First-principles data

crystal	space group	case	method	remark	result	experiment
cobalt distannide	I4/mcm, no. 140	-	TM	-	density of states within about 0.2 eV of the Fermi level 0.453 states/eV per atom	-
TaVGe (tantalum vanadium germanide)	I4/mmm, no. 139	-	r²SCAN+rVV10	-	density of states within about 0.2 eV of the Fermi level 0.552 states/eV per atom; energy relative to the P4/nmm structure 10.52 meV/atom	-
BaAu2P4 (barium gold phosphide)	I4/mmm, no. 139	-	LDA	-	density of states within about 0.2 eV of the Fermi level 0.408 states/eV per atom	-
intermetallic TaAu5	C2/m, no. 12	-	GGA-PBEsol	-	density of states within about 0.2 eV of the Fermi level 0.407 states/eV per atom; shear modulus (Hill average) 35.66 GPa; Young's modulus (Hill average) 100.4 GPa; Poisson's ratio (Hill average) 0.408; longitudinal speed of sound in a polycrystal 3.483 km/s; transverse speed of sound in a polycrystal 1.376 km/s	-
LaCuSi (lanthanum copper silicide)	P63/mmc, no. 194	-	GGA-PBEsol	-	density of states within about 0.2 eV of the Fermi level 0.550 states/eV per atom	-
Hf2GaN	P63/mmc	+1.5% uniaxial strain along [1-100], other dimensions held	GAM	doubtful	density of states within about 0.2 eV of the Fermi level 0.330 states/eV per atom	-
intermetallic Pd7Zn	Fm-3m, no. 225	-	MS0	-	density of states within about 0.2 eV of the Fermi level 1.379 states/eV per atom	-
PtNi	R-3m	+1% biaxial strain in the (11-20) plane	optB86b-vdW	-	density of states within about 0.2 eV of the Fermi level 1.520 states/eV per atom; mean Fermi velocity 3.213 10⁵ m/s; spin polarisation near the Fermi level -65.36 %; largest spin moment on one atom 0.761 μB	unstrained Ni0.5Pt0.5 (alloy, Fm-3m): ordered moment 0.28 μB (for Ni, magnetic diffuse neutron scattering)
PdPt2Sb2 (palladium platinum antimonide)	R-3m, no. 166	+2% uniaxial strain along [1-100]	r²SCAN	-	density of states within about 0.2 eV of the Fermi level 0.356 states/eV per atom; energy relative to the unstrained cell 1.637 meV/atom; uniaxial stress, positive in tension 1.313 GPa	-
intermetallic Fe4Ir	I4/m, no. 87	-	r²SCAN	-	density of states within about 0.2 eV of the Fermi level 0.484 states/eV per atom; spin polarisation near the Fermi level -15.08 %; largest spin moment on one atom 2.938 μB	-
L12 Ni3Pd	Pm-3m, no. 221	-	LDA	-	density of states within about 0.2 eV of the Fermi level 1.653 states/eV per atom; spin polarisation near the Fermi level -75.53 %; largest spin moment on one atom 0.654 μB	-
intermetallic HfRuGa5	P4/mmm, no. 123	-	HSE	doubtful: the k-mesh, or the interpolation on it, may be too coarse	density of states within about 0.2 eV of the Fermi level 0.302 states/eV per atom	-
intermetallic Ta5Pt	Cmmm, no. 65	-	AM05	-	density of states within about 0.2 eV of the Fermi level 0.698 states/eV per atom	-
D019 Fe3Sn	-	-1% uniaxial strain along [1-100]	BLYP	-	density of states within about 0.2 eV of the Fermi level 0.621 states/eV per atom; spin polarisation near the Fermi level -8.62 %; largest spin moment on one atom 2.376 μB	unstrained Fe3Sn (P63/mmc): ordered moment 2.27 μB (single crystal, for Fe, 2 K, SQUID saturation magnetisation per Fe)
Cd2InN (cadmium indium nitride)	R-3m, no. 166	-	GGA-PBEsol	-	density of states within about 0.2 eV of the Fermi level 0.405 states/eV per atom; mean Fermi velocity 5.174 10⁵ m/s; shear modulus (Hill average) 26.58 GPa; Young's modulus (Hill average) 70.26 GPa; elastic constant C11 101.8 GPa; elastic constant C12 47.45 GPa	-
NiAs-type aluminum arsenide	-	-1% uniaxial strain along [0001]	LDA	-	density of states within about 0.2 eV of the Fermi level 0.178 states/eV per atom; mean Fermi velocity 7.249 10⁵ m/s; energy relative to the unstrained cell 0.425 meV/atom; uniaxial stress, positive in tension -1.224 GPa	-